Simulation summary

AgIn3 in P-6m2
functional: PBE+D3(BJ)
density of states within about 0.2 eV of the Fermi level: 0.388 states/eV per atom

MoCu in P4/mmm
functional: DFT-PBEsol
density of states within about 0.2 eV of the Fermi level: 0.654 states/eV per atom
mean Fermi velocity: 5.702 10⁵ m/s
Drude plasma energy (mean over directions): 7.649 eV
Drude plasma energy (in the basal plane): 8.774 eV
Drude plasma energy (along c): 4.641 eV
resistivity times mean free path, ρλ (mean over directions): 5.983 10⁻¹⁶ Ω m²

3R-calcium disilicide, uniaxially strained by +1.2% along [1-100]
functional: DFT (LDA)
density of states within about 0.2 eV of the Fermi level: 0.249 states/eV per atom
mean Fermi velocity: 4.116 10⁵ m/s

TiVB2 in P4/mmm, using the TiVC2 cell parameters
functional: DFT-PBE
density of states within about 0.2 eV of the Fermi level: 0.334 states/eV per atom
mean Fermi velocity: 6.441 10⁵ m/s

Zr4CN3 in Pm-3m, using the Ti4CN3 cell parameters
functional: revPBE
density of states within about 0.2 eV of the Fermi level: 0.243 states/eV per atom

hcp Re in P63/mmc, at 8 GPa
functional: LDA (VWN)
density of states within about 0.2 eV of the Fermi level: 0.835 states/eV per atom
mean Fermi velocity: 5.734 10⁵ m/s

fcc silver, +0.75% (001) biaxial strain
functional: PBEsol+SOC
remark: doubtful
density of states within about 0.2 eV of the Fermi level: 0.269 states/eV per atom

Pt2CuAl in P3m1, using the Ag2CuAl cell parameters
functional: PW91
density of states within about 0.2 eV of the Fermi level: 0.406 states/eV per atom
mean Fermi velocity: 5.777 10⁵ m/s

ruthenium aluminide in P213
functional: DFT-PBEsol
density of states within about 0.2 eV of the Fermi level: 0.757 states/eV per atom
shear modulus (Hill average): 84.23 GPa
Young's modulus (Hill average): 222.2 GPa
elastic constant C11: 295.3 GPa
elastic constant C12: 159.6 GPa
elastic constant C44: 97.33 GPa
experiment: RuAl (Pm-3m): shear modulus 106 GPa (polycrystal, experimental column of Table 8); RuAl (B2, Pm-3m): Young's modulus 267 GPa

ZrHfNb2N4 in P-6m2
functional: DFT (r2SCAN)
density of states within about 0.2 eV of the Fermi level: 0.363 states/eV per atom
shear modulus (Hill average): 171.5 GPa
Young's modulus (Hill average): 431.0 GPa
elastic constant C11: 548.7 GPa
elastic constant C12: 181.1 GPa
elastic constant C13: 149.7 GPa

lithium osmate in R3c, using the LiNbO3 cell parameters
functional: DFT (r2SCAN)
density of states within about 0.2 eV of the Fermi level: 0.632 states/eV per atom

Au2BiSn in P-6m2
functional: AM05
density of states within about 0.2 eV of the Fermi level: 0.449 states/eV per atom